Simulation summary

Formula & Case & Functional & Volume [Å³/atom] & measured \\
\hline
orthorhombic copper germanium selenide & uniaxially strained by +1.5% along [010] & r2SCAN meta-GGA & 22 & unstrained Cu2GeSe3 (Cc): volume 21.48 Å³/atom (293 K, diffraction) \\